Computed values

Crystal; Space group; Case; experiment; Method; Remark; Result
wurtzite CdSe; P63mc; -; volume = 28.05 Å³/atom (diffraction); PBEsol; -; V/N 28.3 Å^3/atom
wurtzite aluminium arsenide; -; under biaxial strain of +3% in the (0001) plane; -; r2SCAN; -; "ΔE vs. the undeformed cell 21.33 meV atom⁻¹; avg. in-plane stress (+ = tension) 4.786 GPa"
In₇P₅As₂; Imm2; Imm2 ordering, 43% unlike pairs; -; GFN1-xTB (tight binding); -; total energy with respect to the Imm2 configuration with 29% unlike-atom pairs -3.530 meV atom⁻¹
TlLuTe2; R-3m; on the lattice of TlSbTe2; -; TPSS; -; calculated band-gap energy 0.64 eV
MgGeO₂; P4mm; -; -; rev-vdW-DF2; doubtful: the cell is unstable against strain in DFT; "elastic modulus C11 69.32 GPa; elastic modulus C12 82.22 GPa; elastic modulus C13 4.50 GPa; elastic modulus C33 15.93 GPa; elastic modulus C44 -9.58 GPa"
Al3P2As; C222; +2.4% biaxial strain in the (001) plane; -; PBEsol; -; "maximum first-shell bond length around aluminum 2.458 Å; out-of-plane strain ε_⊥ for the (001) orientation -2.550 %"
ZrTi₅N₆; C2/m; (001) biaxial strain, ε_∥ = +2%, ε_⊥ = 0; -; PBEsol; -; calculated band-gap energy 0.00 eV
Li₅Ta₄O₈; F-43m; -; -; SevenNet-l3i5 (machine-learned potential); -; "elastic modulus C11 -69.53 GPa; elastic modulus C12 328.6 GPa; elastic modulus C44 -3.17 GPa"